Calculated properties

GeSi3 (space group P3m1, #156) (+1% biaxial strain in the (10-10) plane) was studied in LDA (remark: without LO-TO splitting), where its maximum zone-center phonon frequency (no LO-TO splitting) equals 495 cm^-1. In the lab, Si0.75Ge0.25 (diamond-type random alloy, Fd-3m) shows a highest zone-centre phonon of 502 cm⁻¹ (film, 300 K, Raman scattering).
Within PBEsol, Zn2InAlO5 (space group P63/mmc, #194) is found to have a mean atomic volume of 11.4 A^3/atom.
In3GaSe4 (space group P3m1, #156) (+1.5% uniaxial strain along [1-100], other dimensions held) was studied in PBE+D3(BJ), where its mean nearest-neighbour (NN) spacing equals 2.622 Å, its smallest first-neighbour distance of gallium equals 2.544 Å and its largest Ga–ligand distance in the first coordination shell equals 2.631 Å.
Within r2SCAN+D3(BJ)-ATM, ZrPtS4 (space group P2/m, #10) (+0.8% biaxial strain in the (100) plane) is found to have a theoretical E_gap of 0.93 eV.
Within PBE+rVV10L, InGaAlAs3 (space group Imm2, #44) (remark: doubtful: the gap is so narrow that the bands may be inverted) is found to have an electron effective mass of 0.02 m_0.
rutile TiO2 was studied in PBE, where its mean atomic volume equals 10.7 A^3/atom. Measurements on it find a volume of 10.39 Å³/atom (diffraction).
Within LAK, BePbF4 (space group Pnma, #62) (remark: doubtful) is found to have a hole effective mass (harmonic mean over directions) of 2.185 m_0.
Within r2SCAN, a 2D sheet of SnSe2 (+6% biaxial strain in its plane) is found to have a hole effective mass (harmonic mean over directions) of 1.694 m_0, an E(ε) − E(0) of 68.88 meV/atom and an avg. in-plane σ_2D (tension > 0) of 3.790 N/m.
cubic diamond (C) (+0.5% biaxial strain in the (111) plane) was studied in PBEsol, where its lattice parameter a equals 3.568 Å, its density equals 3.513 g/cm^3, its mean nearest-neighbour (NN) spacing equals 1.540 Å, its smallest first-neighbour distance of carbon equals 1.540 Å, its largest C–ligand distance in the first coordination shell equals 1.547 Å and its strain component in the direction normal to (111) equals -0.054 %. As measured, unstrained C (diamond, Fd-3m) has a = 3.57 Å and a density of 3.52 g/cm³ (CVD).
Within r2SCAN, Mo2Re2S7Se (space group P3m1, #156) is found to have an electronic density of states near the Fermi level (within about 0.4 eV) of 0.423 states/eV per atom.
CaSrGe2O6 (space group P4/mmm, #123) was studied in PBE+D3(BJ) (remark: without LO-TO splitting), where its maximum zone-center phonon frequency (no LO-TO splitting) equals 732 cm^-1.
Ge5SiN8 (space group F-43m, #216) (-1% biaxial strain in the (001) plane) was studied in PBE, where its electron effective mass equals 0.38 m_0.
Within PBE, LuYAl2O6 (space group Imm2, #44) is found to have a density of 6.660 g/cm^3, a mean nearest-neighbour (NN) spacing of 1.968 Å, a lattice parameter a of 5.238 Å, a cell parameter along the b axis of 7.505 Å, a c-axis lattice parameter of 5.250 Å and an average distance from the Lu site to its 12 nearest neighbors of 2.651 Å.
SrCaTiMnO6 (space group Pmmm, #47) (-0.75% biaxial strain in the (001) plane) was studied in PBEsol, where its largest Ti–ligand distance in the first coordination shell equals 1.928 Å and its strain component in the direction normal to (001) equals 0.505 %.
CsCl-type RuSi (-4.5% uniaxial strain along [001]) was studied in WC (remark: doubtful), where its electronic density of states near the Fermi level (within about 0.2 eV) equals 0.123 states/eV per atom.
Hf4CoIr3Sb4 (space group P-43m, #215) was studied in PBEsol (remark: doubtful), where its ε(0) equals 22.3.